Computed values

* AgCr2Se4 (Fd-3m): r2SCAN site moments (Ag) -0.08 μB, site moments (Cr) 2.90 μB, site moments (Se) -0.18 μB
* RuCoTiSc (No. 99): r2SCAN field gradient Vzz (Sc) -0.02 ×10²¹ V/m², field gradient Vzz (Ti) 1.12 ×10²¹ V/m², field gradient's asymmetry (Ti) 0.00, quadrupole coupling size (Ti) 6.70 MHz, highest NQR line (Ti) 1.44 MHz, field gradient Vzz (Co) -1.65 ×10²¹ V/m²
* W2O2Te3Se4Cl8 (No. 9): r2SCAN+U+rVV10 nearest neighbours (W–O) 1.75 Å, nearest neighbours (W–Cl) 2.35 Å, nearest neighbours (Te–Se) 2.49 Å
* ZrHf2Sc3 (No. 11): r2SCAN mean interband ε2 from 800 to 2500 nm 30
* Ru12La2P7 (No. 174): r2SCAN elastic constant (C11) 363 GPa, elastic constant (C12) 189 GPa, elastic constant (C13) 155 GPa, elastic constant (C33) 321 GPa, elastic constant (C44) 136 GPa
* Ce2I3Br2 (C2/m): r2SCAN+U mean Bader basin volume (Ce) 23.2 Å³, mean Bader basin volume (I) 47.2 Å³, mean Bader basin volume (Br) 36.7 Å³
* CuCeBaSe3 (No. 63): r2SCAN+rVV10 field gradient Vzz (Ba) 2.93 ×10²¹ V/m², field gradient's asymmetry (Ba) 0.80, quadrupole coupling size (Ba) 16.7 MHz, highest NQR line (Ba) 9.20 MHz, field gradient Vzz (Cu) -1.49 ×10²¹ V/m², field gradient's asymmetry (Cu) 0.24
* thorium diantimonide (ThSb2) (No. 129): r2SCAN+rVV10 field gradient Vzz (Th) 8.19 ×10²¹ V/m², field gradient's asymmetry (Th) 0.00, quadrupole coupling size (Th) 616 MHz, highest NQR line (Th) 185 MHz
* SrNi2(PO4)2 (R-3): r2SCAN+U volume 11.2 Å³/atom [experimental value: SrNi2(PO4)2 (P-1): volume = 11.50 Å³/atom (diffraction)]
* Ba5In2Sb (I4/mcm): r2SCAN formation energy -0.72 eV/atom
* Au2NaCs3P2 (No. 6): r2SCAN + spin-orbit coupling r2SCAN gap with the coupling 0.93 eV
* Au4Mg2ScCa (No. 166): r2SCAN nearest neighbours (Sc–Au) 2.77 Å, nearest neighbours (Mg–Au) 2.83 Å, nearest neighbours (Ca–Au) 3.00 Å